compound  symmetry  experiment  functional  remark  result
rhombohedral HfCaSc<sub>2</sub>O<sub>6</sub>  R3  -  SevenNet-l3i5 (machine-learned potential)  -  elastic constant C44 65.64 GPa; Poisson's ratio (Hill average) 0.303; longitudinal speed of sound in a polycrystal 6.752 km/s; transverse speed of sound in a polycrystal 3.588 km/s; elastic Debye temperature 511.1 K
zincblende CdSe  -  -  r²SCAN  -  elastic constant C44 22.43 GPa
MgSrLi₂AsPO₈  P3, trigonal  -  MACE-MPA-0 (machine-learned potential)  -  elastic constant C44 48.51 GPa; Poisson's ratio (Hill average) 0.275; longitudinal speed of sound in a polycrystal 6.341 km/s; transverse speed of sound in a polycrystal 3.535 km/s; elastic Debye temperature 517.6 K
tetragonal BeHgS<sub>2</sub>  P4/mmm  -  PET-OMAD-S (machine-learned potential)  -  elastic constant C44 38.75 GPa; Poisson's ratio (Hill average) 0.320; longitudinal speed of sound in a polycrystal 4.605 km/s; transverse speed of sound in a polycrystal 2.368 km/s; elastic Debye temperature 307.7 K
rocksalt ThN  Fm-3m  Debye temperature 284 K (calorimetric)  PBEsol  -  elastic constant C44 74.97 GPa; Poisson's ratio (Hill average) 0.291; longitudinal speed of sound in a polycrystal 5.124 km/s; transverse speed of sound in a polycrystal 2.780 km/s; elastic Debye temperature 360.2 K
tetragonal BiCdK  P4/nmm  -  r²SCAN  -  elastic constant C44 8.45 GPa; Poisson's ratio (Hill average) 0.280; longitudinal speed of sound in a polycrystal 2.516 km/s; transverse speed of sound in a polycrystal 1.391 km/s; elastic Debye temperature 142.4 K
tetragonal Co<sub>9</sub>WTaTi  P4mm  -  EAM (force field)  -  elastic constant C44 107.3 GPa
TaRuN2  P-3m1  -  PET-OMat-S (machine-learned potential)  -  elastic constant C44 126.5 GPa; Poisson's ratio (Hill average) 0.342; longitudinal speed of sound in a polycrystal 5.772 km/s; transverse speed of sound in a polycrystal 2.830 km/s; elastic Debye temperature 432.8 K
trigonal TiNb<sub>2</sub>C<sub>3</sub>  P-3m1  -  PET-MAD-S 1.6 (machine-learned potential)  -  elastic constant C44 193.6 GPa
L10 MnPd  P4/mmm  -  SevenNet-0 (machine-learned potential)  not the ground state  elastic constant C44 70.76 GPa; Poisson's ratio (Hill average) 0.420; longitudinal speed of sound in a polycrystal 4.300 km/s; transverse speed of sound in a polycrystal 1.594 km/s; elastic Debye temperature 217.0 K
tetragonal TiMo<sub>2</sub>Ta<sub>2</sub>C<sub>5</sub>  I4/mmm  -  SevenNet-l3i5 (machine-learned potential)  -  elastic constant C44 79.53 GPa; Poisson's ratio (Hill average) 0.316; longitudinal speed of sound in a polycrystal 6.696 km/s; transverse speed of sound in a polycrystal 3.472 km/s; elastic Debye temperature 524.3 K
SnSi5  P3m1  -  PET-MAD-S 1.6 (machine-learned potential)  -  elastic constant C44 39.34 GPa
rhombohedral Ni<sub>2</sub>CoFe<sub>2</sub>  R-3m  -  MACE-MPA-0 (machine-learned potential)  -  elastic constant C44 48.47 GPa
BeCd2Se2Te  P3m1  -  PET-OMAD-S (machine-learned potential)  -  elastic constant C44 16.70 GPa; Poisson's ratio (Hill average) 0.335; longitudinal speed of sound in a polycrystal 3.775 km/s; transverse speed of sound in a polycrystal 1.881 km/s; elastic Debye temperature 212.0 K
corundum-type Tl<sub>2</sub>O<sub>3</sub>  -  -  SevenNet-0 (machine-learned potential)  -  elastic constant C44 26.44 GPa; Poisson's ratio (Hill average) 0.372; longitudinal speed of sound in a polycrystal 3.812 km/s; transverse speed of sound in a polycrystal 1.718 km/s; elastic Debye temperature 233.6 K
tetragonal SiGeO<sub>4</sub>  I-4m2  -  MACE-MPA-0 (machine-learned potential)  -  elastic constant C44 109.2 GPa; Poisson's ratio (Hill average) 0.253; longitudinal speed of sound in a polycrystal 8.307 km/s; transverse speed of sound in a polycrystal 4.779 km/s; elastic Debye temperature 737.9 K
rhombohedral Al<sub>2</sub>NP  R3m  -  PBEsol  -  elastic constant C44 48.50 GPa; Poisson's ratio (Hill average) 0.297; Vickers hardness (empirical estimate) 8.058 GPa; longitudinal speed of sound in a polycrystal 8.201 km/s; transverse speed of sound in a polycrystal 4.406 km/s; elastic Debye temperature 594.7 K
tetragonal HgGeSeTe  P4/mmm  -  PET-OMat-S (machine-learned potential)  -  elastic constant C44 14.68 GPa; Poisson's ratio (Hill average) 0.314; longitudinal speed of sound in a polycrystal 3.321 km/s; transverse speed of sound in a polycrystal 1.729 km/s; elastic Debye temperature 193.7 K
tetragonal SnCr<sub>2</sub>BaO<sub>6</sub>  P4/mmm  -  PET-OMat-S (machine-learned potential)  -  elastic constant C44 69.40 GPa; Poisson's ratio (Hill average) 0.291; longitudinal speed of sound in a polycrystal 6.281 km/s; transverse speed of sound in a polycrystal 3.408 km/s; elastic Debye temperature 492.8 K
rocksalt VC  Fm-3m  Poisson's ratio 0.22 (cubic)  optB88-vdW  -  elastic constant C44 187.9 GPa; Poisson's ratio (Hill average) 0.218; longitudinal speed of sound in a polycrystal 10.07 km/s; transverse speed of sound in a polycrystal 6.042 km/s; elastic Debye temperature 954.9 K
CdZnO2  R3m  -  SevenNet-0 (machine-learned potential)  -  elastic constant C44 20.03 GPa; Poisson's ratio (Hill average) 0.389; longitudinal speed of sound in a polycrystal 4.863 km/s; transverse speed of sound in a polycrystal 2.074 km/s; elastic Debye temperature 285.4 K
face-centered cubic Cu  -  C44 75.3 GPa  PBE  -  elastic constant C44 79.83 GPa
tetragonal CoIrSi<sub>4</sub>  P4/mmm  -  SevenNet-l3i5 (machine-learned potential)  doubtful: it relaxed to a cell whose proportions differ from the given one's by over 8%  elastic constant C44 57.12 GPa
HgZn5S5Te  P3m1  -  MACE-MPA-0 (machine-learned potential)  -  elastic constant C44 14.18 GPa; Poisson's ratio (Hill average) 0.352; longitudinal speed of sound in a polycrystal 4.093 km/s; transverse speed of sound in a polycrystal 1.956 km/s; elastic Debye temperature 232.8 K